Task: estimate the hybrid DFT (HSE06) result for CuV2O6 in P-1.
Answer: calculated band gap 3.51 eV

Q: What does vdW-DF give for KH2PO3S in Cm (+3% biaxial strain in the (001) plane) (remark: doubtful)?
A: The hole mass (harmonic mean over directions) is 7.944 m_e.

Task: estimate the hybrid DFT (HSE06) result for PdSn3P4 in Pc (remark: doubtful: it includes the strain energy of another functional's geometry).
Answer: energy of formation -0.05 eV/atom

Q: What does SevenNet-0 (machine-learned potential) give for V6AlSn in Pm-3?
A: The energy of formation is -0.10 eV/atom.

Task: estimate the SG4 result for MoMnAs in P-43m (uniaxial strain ∥ [110]: +1.5%).
Answer: volume 15.2 Å³/atom

Q: What does DFT (r2SCAN) give for Y3Ir2AgIn3 in P-62m?
A: The density of states within about 0.2 eV of the Fermi level is 0.604 states/eV per atom.

Q: What does MACE-MPA-0+D3(BJ) (machine-learned potential) give for C3H3BrN2O3 in P2_1/m?
A: The volume is 13.2 Å³/atom.

Task: estimate the DFT (PBEsol) result for Li2Ta2Se3S in P3m1.
Answer: elastic Debye temperature 340.8 K

Task: estimate the r²SCAN0 result for stannite Cu2CdGeSe4 in I-42m (-4.5% biaxial strain in the (100) plane).
Answer: calculated band gap 1.68 eV
Experimentally, unstrained Cu2CdGeSe4 (tetragonal stannite, I-42m) has a band gap of 1.2 eV (single crystal, 300 K, optical absorption).

Q: What does PET-OMat-S (machine-learned potential) give for scheelite-type CaMoO4 (shear strain of +2.25% between the [110] and [001] directions)?
A: The energy relative to the unstrained cell is 0.594 meV/atom and the shear stress is 0.643 GPa.

Task: estimate the r²SCAN+SOC result for RuCu3Al3 in R3m (uniaxial strain ∥ [11-20]: +2%).
Answer: density of states within about 0.2 eV of the Fermi level 0.494 states/eV per atom

Task: estimate the r²SCAN+rVV10 result for VTe2 in P-6m2 (ferromagnetic order).
Answer: volume 27.1 Å³/atom
When VTe2 (C2/m) is measured, the volume is 24.47 Å³/atom (diffraction).

Task: estimate the rMS-RPBEl result for CuSO4 in I-4 (remark: doubtful: it relaxed to a cell whose proportions differ from the given one's by over 8%).
Answer: largest spin moment on one atom 0.701 μB
Measurements on CuSO4 (CuSO4 type, Pnma) find an ordered moment of 0.8 μB (for Cu, neutron diffraction).

Q: What does PET-OMat-S (machine-learned potential) give for Zr2CoSi2 in Immm?
A: The volume is 16.0 Å³/atom.

Task: estimate the DFT (r2SCAN) result for Cu4ZnCdSi2S4Se4 in P1.
Answer: calculated band gap 1.13 eV

Q: What does DFT (PBEsol) give for Rb2Al2As2O in C2/m (remark: doubtful)?
A: The mean electron mass is 0.21 m_e.